Simulation summary

compound; symmetry; system; method; remark; result; observed
zincblende CdTe(110); -; slab thickness = 4.7 Å; DFT-PBE; -; IP 5.40 eV; ionisation energy = 5.78 eV ((110) face, photothreshold)
NbW3Te4Se4; -; sheet; DFT (LDA); doubtful: it includes the strain energy of another functional's geometry; heat of formation -0.34 eV per atom; -
As₂Se₃; C2/m, No. 12; atomically thin sheet, 2-layer slab; PBE+D3(BJ); -; electron affinity 4.40 eV; -
fcc Al(111); -; slab thickness = 21.0 Å; DFT-PBEsol; -; electronic DOS in a window of about ±0.2 eV centered on the Fermi energy 0.383 states/eV per atom; -
MnFe₅; P3̄m1, No. 164; point defect Cr_Fe (next to 6 Fe and 2 Mn), doped with 3.33% chromium; DFT-PBEsol; doubtful; "electronic DOS in a window of about ±0.4 eV centered on the Fermi energy 1.083 states/eV per atom; spin polarization ratio near the Fermi energy 41.14 %; net spin magnetisation per cell 66.08 μ_B; highest spin moment of any atom 2.146 μ_B"; -
LiFe₂ZnAs₂(110); Pmma, No. 51; slab thickness = 5.8 Å; DFT-PBEsol; doubtful; workfunction 4.54 eV; -
β-Ge₃N₄; -; -; MACE-MPA-0+D3(BJ) (machine-learned potential); -; volume per atom 12.5 A^3/atom; -
V2C; P-3m1; (10-10) surface, 12.4 Å film; DFT-PBE; doubtful: it includes the strain energy of another functional's geometry; surface formation energy 3.42 J m-2; -
ZnIn₂GeO₆; R3̄, No. 148; neutral point defect In_Ge, 40-atom supercell, elemental reference states; PW91; doubtful: it includes the strain energy of another functional's geometry; energy of formation 2.50 eV; -
InCrO2Cl2; Pmm2; V substituting for Cr, 1 in 4; rev-vdW-DF2; -; ΔE_sub -0.77 eV; -
Ca₃NSb; Pm3̄m, No. 221; point defect Sn_Sb, substitution level 1/7; DFT-PBE; -; "calculated largest energy gap near the Fermi level 0.331 eV; calculated electronic gap between occupied and empty levels 0.000 eV"; -
Cs₅RbCl₆; P3̄m1, No. 164; -; DFT-PBEsol; -; "lattice constant a 4.832 Å; c-axis length 23.72 Å; crystal density 3.333 g/cc; mean NN distance 3.410 Å; min. internuclear distance 3.317 Å"; -
ordered AlTe₀.₅Se₀.₅; -; point defect P_Se in a sheet, substitution level 1/9; DFT-PBEsol; -; ΔE_sub 1.68 eV; -
zinc-blende MgSe; F-43m; (110) surface, 8.4 Å film; DFT-PBEsol; -; electron affinity 3.55 eV; -
CoAg; P6̄m2, No. 187; -; DFT-PBE; -; "electronic DOS in a window of about ±0.2 eV centered on the Fermi energy 1.092 states/eV per atom; Fermi-surface average of vF 3.158 10⁵ m/s; spin polarization ratio near the Fermi energy -72.96 %; highest spin moment of any atom 1.805 μ_B"; -
WSSe; P-3m1; -; PBE+D3(BJ); -; volume per atom 18.6 A^3/atom; -
Pb₇S₆Se(100); C2/m, No. 12; slab thickness = 8.6 Å; DFT (r2SCAN); -; electron affinity 3.83 eV; -
ordered Ta₀.₅Nb₀.₅C(110); P4/mmm, No. 123; slab thickness = 8.9 Å; DFT-PBEsol; doubtful; electronic DOS in a window of about ±0.2 eV centered on the Fermi energy 0.421 states/eV per atom; -
GaBAsSb; R3m, No. 160; -; DFT-PBEsol; -; "hole effective mass mh* harmonically averaged over directions 0.148 m_e; Voigt–Reuss–Hill shear modulus 57.30 GPa; Young's modulus (Voigt–Reuss–Hill average) 139.9 GPa; stiffness matrix element C11 167.2 GPa; stiffness matrix element C12 42.59 GPa"; -
LaAuO2; R-3m; (11-20) surface, 7.8 Å film; HSE03; -; electron affinity 1.68 eV; -
Ba₂CaMoO₆; I4/m, No. 87; neutral point defect V_Mo, simulation box of 40 atoms; DFT-PBE; -; "average outward relaxation of the first-neighbor shell around the defect 0.059 Å; max. displacement of host atoms 0.206 Å"; -
1T-PtTe₂; -; point defect Bi_Te, substitution level 1/18; DFT (LDA); doubtful: it includes the strain energy of another functional's geometry; ΔE_sub 0.08 eV; -
ordered Hf₀.₅Ti₀.₅C; R3̄m, No. 166; -; revPBE; -; electronic DOS in a window of about ±0.4 eV centered on the Fermi energy 0.152 states/eV per atom; -
Li₂NbBiO₆; R3̄, No. 148; point defect Hf_Nb, substitution level 1/4; r2SCAN0; -; "calculated electronic gap between occupied and empty levels 0.000 eV; net spin magnetisation per cell 1 μ_B; highest spin moment of any atom 0.082 μ_B"; -
Si₄GeC₃; P4̄3m, No. 215; -; DFT-PBE; doubtful; electronic DOS in a window of about ±0.4 eV centered on the Fermi energy 0.113 states/eV per atom; -
r-BN; R3m; sheet, 3 layers; r2SCAN+rVV10; doubtful; IP 6.11 eV; -
Sn₂PtS₃Se₃; Cm, No. 8; atomically thin sheet, 1-layer-thick film; DFT (LDA); -; calculated lowest direct bandgap 1.112 eV; -
Ca2AsCl; P3m1; Ag substituting for Ca (6-fold site), under +1.5% of biaxial strain in the (0001) plane (on the ordered crystal's own axes), 1 in 18; LDA+U; doubtful: the moment doesn't fit the electron count, so bands are partly filled on this k-mesh; "net spin magnetisation per cell 0.877 μ_B; highest spin moment of any atom 0.066 μ_B"; -
NiCu₃(110); Pmmm, No. 47; slab thickness = 4.1 Å; DFT-PBE; -; calculated energy gap 0.00 eV; bulk Cu0.75Ni0.25 (alloy, Fm-3m): band gap = 0 eV (metallic, no gap)
NiSi₂; P3̄m1, No. 164; -; DFT-PBEsol; -; volume per atom 12.4 A^3/atom; NiSi2 (Fm-3m): volume = 13.17 Å³/atom (diffraction)
Ge₂PBr; Pmn2₁, No. 31; -; rev-vdW-DF2; -; me* 0.37 m_e; -
L12 Cu3Au; Pm-3m; (111) surface, 4.3 Å film; PET-OMAD-S (machine-learned potential); -; surface formation energy 1.38 J m-2; -